Ga3InSe8Tl4 [P3m1] ((0001) in-plane biaxial strain of +1%) was studied in r2SCAN0, where its calculated band gap equals 0.92 eV.
Within DD-r2SCANH, C26H26S2 [P-1] (at 2 GPa) is found to have a calculated smallest direct gap of 3.749 eV.
Al4W5 [I4/mmm] was studied in EAM (force field) (remark: doubtful: it relaxed to a cell whose proportions differ from the given one's by over 8%), where its elastic constant C44 equals 66.78 GPa and its Poisson's ratio (Hill average) equals 0.353.
Ga3Pd2RhY3 [P-62m] was studied in PET-OMAD-S (machine-learned potential) (remark: without LO-TO splitting), where its highest zone-center phonon frequency equals 187 cm⁻¹.
Pb3SnS2Se2 [Pmm2] (+1.5% uniaxial strain along [100], other dimensions held) was studied in HSE06, where its mean distance to the nearest neighbour equals 2.938 Å, its shortest distance from Pb to its first shell of neighbours equals 2.957 Å and its longest distance from Pb to its first shell of neighbours equals 3.229 Å.
O6P4S [P2_1/c] (pressurized to 1 GPa) was studied in HSE06+D3(BJ) (remark: without LO-TO splitting), where its highest zone-center phonon frequency equals 1017 cm⁻¹.
Within rVV10, C16H11ClO [P1] is found to have a calculated band gap of 2.11 eV.
Sr3MoO6 [P21/c] (at 6 GPa) was studied in HSE06, where its calculated smallest direct gap equals 3.972 eV.
Within r²SCAN, β-CdO4U (remark: without LO-TO splitting) is found to have a highest zone-center phonon frequency of 720 cm⁻¹.
Within WC, a nanosheet of NiO (nickel oxide) is found to have a work function of 4.94 eV.
Within LDA, WSe2 (tungsten diselenide) [Pa-3] (pressurized to 8 GPa) is found to have a density of states within about 0.4 eV of the Fermi level of 1.084 states/eV per atom.
Within MS2, CuFeO2 (cuprous ferrite) [C2/m] ((001) in-plane biaxial strain of +2.4%) is found to have a largest spin moment on one atom of 1.032 μB. Measurements on unstrained CuFeO2 (C2/m) find an ordered moment of 4.17 μB (for Fe, 4 K, neutron powder diffraction).
Within PBEsol+DMFT, FeMn2Nb [P4/mmm] is found to have a largest lasting moment of a d shell in the paramagnet of 1.804 μB and a largest instantaneous moment of a d shell of 2.329 μB.
SSe3Sr6Te2 [C2/m] was studied in SCAN+rVV10, where its calculated band gap equals 2.22 eV.
Within optB88-vdW, CHfNZr [P4mm] is found to have a volume of 12.4 Å³ per atom.
S2Se2Te2W3 [P3m1] was studied in HSE12s (remark: doubtful: the gap is so narrow that the bands may be crossed or inverted), where its calculated smallest direct gap equals 0.175 eV.